DFT results

According to PBE, InPS4 in I-4 ((001)-plane biaxial strain: +2%) has a total (electronic + ionic) dielectric constant of 9.0.

At the LDA level, In2S3 in I41/amd shows an effective mass of electrons of 0.15 m0.

At the PBE level, ordered GaP0.5As0.5 in P3m1 shows a cell volume per atom of 22.3 Å3/atom.

At the PBEsol level, Ni6PtRuSi8 in Pm shows a DOS within ~0.4 eV of EF of 0.310 states/eV per atom.

At the PBEsol level, ZrAl3-type TlPd3 in I4/mmm ((110)-plane biaxial strain: +1.5%) shows a cell volume per atom of 16.3 Å3/atom.

According to PBE, ordered Mg0.25Cd0.5Zn0.25O in P3m1 has a direction-averaged hole mass mh (harmonic mean) of 0.347 m0.

According to HSE06, ordered Sc0.75Al0.25N in R-3m has a calculated electronic band gap of 1.25 eV.

According to SevenNet-l3i5 (machine-learned potential), Co4Ni3Al7 in P3m1 has a c44 of 46.01 GPa, a Poisson's ratio νH in the Hill approximation of 0.365, a vL (polycrystal) of 5.985 km/s, a S-wave velocity of the polycrystalline material of 2.755 km/s and a θD from elastic constants of 393.6 K.

At the WC level, Zn2AsI in R3m shows a c33 of 47.46 GPa and a c44 of 8.28 GPa.

At the r2SCAN+rVV10 level, SnY2SiO7 in Cm (cell parameters taken from Y2GeSiO7) shows a direction-averaged hole mass mh (harmonic mean) of 3.912 m0.

At the HSE03 level, layered LiCoO2 in R-3m shows a calculated direct band gap of 3.991 eV.

According to HSE06@PBE, rh-indium oxide ((0001)-plane biaxial strain: +1.2%) has a calculated electronic band gap of 2.25 eV. Measurements on unstrained In2O3 (corundum (α), R-3c) find an optical gap of 3.7 eV.

At the HSE06@PBE level, Y2GeSiO7 in Cm (+1% (010) biaxial strain, out-of-plane dimension fixed) shows a calculated direct band gap of 6.066 eV.

At the WC level, ZrCo6Ge6 in P6/mmm (-0.8% biaxial strain in the (11-20) plane) shows a cell volume per atom of 12.8 Å3/atom. Experimentally, unstrained ZrCo6Ge6 (P6/mmm) has a volume of 13.32 Å³/atom (diffraction).

According to r2SCAN, ordered Ga0.5Al0.5N in F-43m (remark: doubtful: it includes the strain energy of another functional's geometry) has a relative energy vs. P-4m2 ordering of 5.896 meV/atom.

At the EAM (force field) level, Ag3Co3Fe2 in P4mm shows a B0 of 138 GPa.